Mn2ZnB2 in Cmmm by r2SCAN → volume 9.9 Å³ per atom
LuIr2Ge2 in P4/nmm by r2SCAN → volume 17.4 Å³ per atom
Sr3Cu2Mo4O16 in P-1 by HSE06 → volume 14.5 Å³ per atom
FeGa3O6 in P-1 by r²SCAN+U → volume 10.7 Å³ per atom
ScSi in Cmcm by r2SCAN → volume 18.1 Å³ per atom
perovskite lanthanum indate by HSE06 → volume 14.0 Å³ per atom; vs lab value: volume = 13.97 Å³/atom (295 K, diffraction)
orthorhombic AcGe₂ in No. 65 by r2SCAN → volume 26.4 Å³ per atom
ScTaN in P63mc by r2SCAN → volume 14.2 Å³ per atom
half-Heusler MnIrSb in No. 216 by r2SCAN → volume 19.1 Å³ per atom
tetragonal PbHg₃₂Be₇Se₄₀ in No. 81, no spin by r²SCAN+rVV10 → volume 26.5 Å³ per atom
monoclinic La₁₂Bi₃PdSe₈ in No. 12 by r²SCAN+rVV10 → volume 30.1 Å³ per atom
PrCu16Zn7AlGe7S32 in Cm by B3LYP → volume 20.2 Å³ per atom
hexagonal Sm₃IrIn₅ in No. 189 by r2SCAN → volume 24.8 Å³ per atom
triclinic InGa₃O₆ in No. 2 by r2SCAN → volume 11.4 Å³ per atom
monoclinic LiBaSrMg₂AlN₄ in No. 11 by r2SCAN → volume 14.3 Å³ per atom
TaSe5 in Cmcm by r²SCAN+D4 → volume 25.1 Å³ per atom
monoclinic CrTi₄N₅ in No. 12 by r2SCAN → volume 9.4 Å³ per atom
HgZnSeS in R3m by HSE06+D3 → volume 23.5 Å³ per atom
monoclinic CuFeMo₂O₈ in No. 15 by r²SCAN+U → volume 14.0 Å³ per atom
Rb2LaTi2O6F in I4/mmm by HSE06 → volume 14.4 Å³ per atom
Mg3Te2I2 in P-3m1 by r2SCAN → volume 30.5 Å³ per atom
tetragonal Y₆ThIr₆ in No. 107 by r2SCAN → volume 21.6 Å³ per atom
tetragonal KMg₄P₃ in No. 123 by r2SCAN → volume 23.8 Å³ per atom
cubic Y₄C₃ in No. 220 by r2SCAN → volume 17.5 Å³ per atom
trigonal LuW₂SiS₇ in No. 149 by HSE06+D3 → volume 19.8 Å³ per atom
Mg2GaSbN4 in Pc by r²SCAN+rVV10 → volume 12.8 Å³ per atom
cubic CuBe₅ in No. 216 by MS2 → volume 8.4 Å³ per atom
tetragonal BaW₄Al₂B₄ in No. 121 by r2SCAN → volume 17.1 Å³ per atom
rhombohedral Mg₂V₅B₁₂ in No. 166 by PBEsol → volume 8.6 Å³ per atom
hexagonal Zr₃B₂N₂ in No. 194 by r2SCAN → volume 11.3 Å³ per atom
triclinic La₈PtUTa₆O₃₂ in No. 1 by r2SCAN → volume 13.9 Å³ per atom
triclinic Mg₁₆Ge₁₀Si₆AsN₃₁ in No. 1 by r2SCAN → volume 11.6 Å³ per atom